Calculated properties

compound, space group, theory, remark, magnetic moment [μB per atom], lab value
Li₅Al₃Mo₂O₁₀, Cmc2₁, r2SCAN+U, -, 0.00, -
monoclinic titanium monoxide, -, r2SCAN+U, -, 0.00, -
Dy₂MnSbO₇, Imma, r2SCAN+U, 4f moments left out; the magnetic order is undecided, 0.00, -
CaPSe₃, P2₁/c, PBE, -, 0.00, -
LiOH·3H₂O, P1, r2SCAN+rVV10, -, 0.00, -
NaGaH₂, Pnma, r2SCAN, -, 0.00, -
NaNbSe₂, P6̄m2, r2SCAN, -, 0.00, -
LaI₂ (lanthanum diiodide), I4/mmm, r2SCAN+rVV10, -, 0.00, -
CsPt2S3, R-3m, HSEsol, -, 0.00, -
BaCdSe₂, I4/mcm, r2SCANh, -, 0.00, -
Fe₃Co₃Si₂, Pn3̄m, r2SCAN, -, 1.38, "Fe1.5Co1.5Si (alloy, Fm-3m): saturation moment per atom = 1.405 μB (1.8 K, SQUID magnetometry)"
K₃BP₂, I4/mmm, r2SCAN+rVV10, -, 0.00, -
Cd2P3I, C2/c, r2SCAN+D4, -, 0.00, -
BaAg₂O₂, I4₁/amd, PBEsol, -, 0.00, -
CsAg₂Br₃, Cmcm, r2SCAN+rVV10, -, 0.00, -
Mn₃AsBr₃, Pm3̄m, r2SCAN+U, -, 0.00, -